According to HSE06+D3(BJ), AgS2TaO7 (Cmcm) (biaxial ε∥ = +0.8%, (100) plane) has a theoretical minimum direct energy gap of 3.623 eV.
At the r²SCAN+D3(BJ)+SOC level, C28H10F8S4 (P21/c) shows a V/N of 11.3 Å³/atom. Experiment gives C28H10F8S4 (P21/c) a volume of 11.56 Å³/atom (153 K, diffraction).
According to DFT (LDA), S (I4/mmm) (at 3 GPa) has a lowest zone-center optical phonon frequency (negative if imaginary) of 199.9 1/cm.
According to PET-MAD-S 1.6 (machine-learned potential), Mo2Al3 (I4/mmm) (-1.2% biaxial strain in the (001) plane) has a V/N of 15.1 Å³/atom.
According to PBEsol+DMFT, VN (vanadium mononitride) (I41md) has a theoretical VBM–CBM gap of 0.00 eV. When VN (NaCl type, Fm-3m) is measured, the band gap is 0 eV (a metal, no gap).
According to DFT (LDA), TiMnCo6 (P4/mmm) has a DOS within ~0.2 eV of EF of 1.153 states/eV per atom, a spin polarization around the Fermi energy of 21.18 % and a maximum spin magnetic moment on a single atom of 1.184 μ_B.
At the SG4 level, Li5HF4 (R-3m) (biaxial ε∥ = +4.5%, (0001) plane) shows a harmonic mean of the directional hole effective masses of 1.602 m_e, a strain energy per atom of 12.51 meV/atom and an average in-plane stress (tensile positive) of 5.821 GPa.
According to DFT (r2SCAN), K3VTe4 (I-43m) has a formation enthalpy of -0.89 eV per atom.
At the DFT (r2SCAN) level, Tl2TeCl4Br2 (I4/mmm) shows a harmonic mean of the directional hole effective masses of 1.799 m_e.
At the DFT (r2SCAN) level, stannite Cu2HgSnSe4 (I-42m) (-1.2% biaxial strain in the (001) plane) shows a lattice strain Δd/d0 of the (001) planes of 1.603 %.
At the DFT (LDA) level, Zn6S3SeTe2 (Cm) shows a theoretical VBM–CBM gap of 0.72 eV.
At the r²SCAN+rVV10 level, PtNi3O6 (R3) (remark: not the ground state) shows a V/N of 9.6 Å³/atom.